Simulation summary

[r2SCAN meta-GGA] RaWO4 (I41/a): atomic volume = 18.0 Å³ per atom
[r2SCAN+rVV10] SrMg5As4 (P2/m): net spin moment = 0.00 μB per atom
[r2SCAN+rVV10] orthorhombic MgGeN2 (Pna21): net spin moment = 0.00 μB per atom
[r2SCAN+rVV10] cubic perovskite CsGeCl3: calculated density = 3.61 g/cm3, energy above the convex hull of competing phases = 20 meV/atom, cohesion energy = 3.33 eV atom⁻¹; vs experiment: CsGeCl3 (hexagonal): density = 3.15 g/cm³ (298 K)
[r2SCAN meta-GGA] Zn2P2Se6 (R-3): DOS effective mass of electrons mde = 0.25 m_e, electron effective mass in the lightest direction = 0.15 m_e, maximum directional electron effective mass = 0.74 m_e, CB to CB+1 separation ΔE at the CBM k-point = 0.77 eV, hole density-of-states effective mass = 3.37 m_e, hole effective mass in the lightest direction = 0.50 m_e
[r2SCAN meta-GGA] NdPt3B2 (P6/mmm) (remark: 4f moments left out; the magnetic order is undecided): highest magnetic moment on any atom = 0.15 μ_B, saturation magnetic polarisation Js = 0.04 T, spin polarization ratio at the Fermi energy (absolute value) = 0.0 %, energy of the lowest non-ferromagnetic order relative to the ferromagnetic state = 9 meV per magnetic atom
[DFT (PBE)] Pa2Ga (I4/mcm): calculated density = 12.60 g/cm3, energy above the convex hull of competing phases = 35 meV/atom, cohesion energy = 5.67 eV atom⁻¹, N(EF) = 2.25 per eV per atom
[linear response in PBEsol] CuIn (P6/mmm): λep = 0.33
[r2SCAN meta-GGA] cubic K2LiAlF6 (Fm-3m): atomic volume = 11.9 Å³ per atom; vs experiment: volume = 12.06 Å³/atom (diffraction)
[r2SCAN meta-GGA] La3PdIn5 (P-62m): net spin moment = 0.00 μB per atom
[r2SCAN+rVV10] CsPd5BiS2 (P4/mmm): majority-minus-minority spin polarisation of the current = 0.0 %, √⟨v_F²⟩ = 5.17 10⁵ m/s, minimum plasma energy ħω_p over all directions = 0.77 eV, resistivity–mean free path product = 20.4 10⁻¹⁶ Ω m², ρλ along the best axis = 14.0 10⁻¹⁶ Ω m², ρ0λ along the worst transport axis = 265.7 10⁻¹⁶ Ω m²
[HSE06 hybrid DFT] CaO2 (Pa-3): theoretical min. direct gap = 5.74 eV